Calculations on hexagonal Si₇Sn (P6₃mc) (start: r²SCAN) with G0W0 from r²SCAN yield a least direct gap by G0W0 from r2SCAN of 0.70 eV and an excess of the least direct gap over the band gap by G0W0 from r2SCAN of 0.00 eV.
With G0W0 from r²SCAN, we obtain for ilmenite-type O₃TiZn (R-3) (start: r²SCAN) a least direct gap by G0W0 from r2SCAN of 5.14 eV and an excess of the least direct gap over the band gap by G0W0 from r2SCAN of 0.02 eV. As measured, it has a band gap of 3.06 eV.
With G0W0 from r²SCAN, we obtain for rhombohedral Lu₂O₁₂W₃ (R-3c) (start: r²SCAN) a least direct gap by G0W0 from r2SCAN of 7.65 eV and an excess of the least direct gap over the band gap by G0W0 from r2SCAN of 0.03 eV.
Calculations on orthorhombic CdNaP (Pnma) with G0W0 from r²SCAN yield a least direct gap by G0W0 from r2SCAN of 0.90 eV and an excess of the least direct gap over the band gap by G0W0 from r2SCAN of 0.00 eV.
With G0W0 from r²SCAN, we obtain for trigonal BBe₄C₃NSi₃ (P3m1) (start: r²SCAN) a least direct gap by G0W0 from r2SCAN of 3.98 eV and an excess of the least direct gap over the band gap by G0W0 from r2SCAN of 2.70 eV.
Calculations on rhombohedral BN (R3m) (start: r²SCAN) with G0W0 from r²SCAN yield a least direct gap by G0W0 from r2SCAN of 10.22 eV and an excess of the least direct gap over the band gap by G0W0 from r2SCAN of 2.27 eV. In the lab, BN (hexagonal (layered), P63/mmc) shows a smallest direct gap of 6.42 eV (film, 300 K, photocurrent excitation spectroscopy).
Calculations on GeWO4 (C2/m) (start: r²SCAN) with G0W0 from r²SCAN yield a least direct gap by G0W0 from r2SCAN of 1.70 eV and an excess of the least direct gap over the band gap by G0W0 from r2SCAN of 0.51 eV.
Calculations on Mg6ZnAlSbTe7 (Pm) (start: r²SCAN) with G0W0 from r²SCAN yield a least direct gap by G0W0 from r2SCAN of 3.13 eV and an excess of the least direct gap over the band gap by G0W0 from r2SCAN of 0.00 eV.
With G0W0 from r²SCAN, we obtain for rhombohedral AuRhS₂ (R-3m) (start: r²SCAN) a least direct gap by G0W0 from r2SCAN of 1.80 eV and an excess of the least direct gap over the band gap by G0W0 from r2SCAN of 0.37 eV.
Calculations on Be4MoN4 (P63mc) (start: r²SCAN) with G0W0 from r²SCAN yield a least direct gap by G0W0 from r2SCAN of 2.34 eV and an excess of the least direct gap over the band gap by G0W0 from r2SCAN of 0.08 eV.
With G0W0 from r²SCAN, we obtain for hexagonal KPZn (P6₃/mmc) (start: r²SCAN) a least direct gap by G0W0 from r2SCAN of 1.90 eV and an excess of the least direct gap over the band gap by G0W0 from r2SCAN of 0.00 eV.
Calculations on orthorhombic AcInO₃ (Pnma) (start: r²SCAN) with G0W0 from r²SCAN yield a least direct gap by G0W0 from r2SCAN of 4.32 eV and an excess of the least direct gap over the band gap by G0W0 from r2SCAN of 0.00 eV.
Calculations on orthorhombic BrGaTe (Pnnm) (start: r²SCAN) with G0W0 from r²SCAN yield a least direct gap by G0W0 from r2SCAN of 3.35 eV and an excess of the least direct gap over the band gap by G0W0 from r2SCAN of 0.00 eV.
With G0W0 from r²SCAN, we obtain for tetragonal AuS₂Tl (P4/mbm) (start: r²SCAN) a least direct gap by G0W0 from r2SCAN of 1.53 eV and an excess of the least direct gap over the band gap by G0W0 from r2SCAN of 0.55 eV.
With G0W0 from r²SCAN, we obtain for trigonal Be₂MgN₂ (P-3m1) (start: r²SCAN) a least direct gap by G0W0 from r2SCAN of 7.38 eV and an excess of the least direct gap over the band gap by G0W0 from r2SCAN of 1.16 eV.
Calculations on WPN (P63mc) (start: r²SCAN) with G0W0 from r²SCAN yield a least direct gap by G0W0 from r2SCAN of 1.71 eV and an excess of the least direct gap over the band gap by G0W0 from r2SCAN of 0.25 eV.
Calculations on tetragonal In₂S₂Te (I4₁md) (start: r²SCAN) with G0W0 from r²SCAN yield a least direct gap by G0W0 from r2SCAN of 3.12 eV and an excess of the least direct gap over the band gap by G0W0 from r2SCAN of 0.03 eV.
Calculations on rhombohedral B₁₂H₁₂Mg (R-3) (start: r²SCAN) with G0W0 from r²SCAN yield a least direct gap by G0W0 from r2SCAN of 7.56 eV and an excess of the least direct gap over the band gap by G0W0 from r2SCAN of 0.00 eV.
Calculations on HfNI (Pmmn) (start: r²SCAN) with G0W0 from r²SCAN yield a least direct gap by G0W0 from r2SCAN of 3.35 eV and an excess of the least direct gap over the band gap by G0W0 from r2SCAN of 0.00 eV.
With G0W0 from r²SCAN, we obtain for orthorhombic B₂BeC₂ (Pmmn) a least direct gap by G0W0 from r2SCAN of 1.80 eV and an excess of the least direct gap over the band gap by G0W0 from r2SCAN of 0.45 eV.
With G0W0 from r²SCAN, we obtain for K2MoO4 (C2/m) a least direct gap by G0W0 from r2SCAN of 7.63 eV and an excess of the least direct gap over the band gap by G0W0 from r2SCAN of 0.21 eV.
Calculations on tetragonal Hf₂O₈VY (I-42m) with G0W0 from r²SCAN yield a least direct gap by G0W0 from r2SCAN of 4.49 eV and an excess of the least direct gap over the band gap by G0W0 from r2SCAN of 0.00 eV.
Calculations on monoclinic InO₁₀Tl₃Zr₂ (P2₁/m) (start: r²SCAN) with G0W0 from r²SCAN yield a least direct gap by G0W0 from r2SCAN of 1.84 eV and an excess of the least direct gap over the band gap by G0W0 from r2SCAN of 0.00 eV.
With G0W0 from r²SCAN, we obtain for trigonal B₂C₂Mg (P-3m1) a least direct gap by G0W0 from r2SCAN of 4.27 eV and an excess of the least direct gap over the band gap by G0W0 from r2SCAN of 1.12 eV.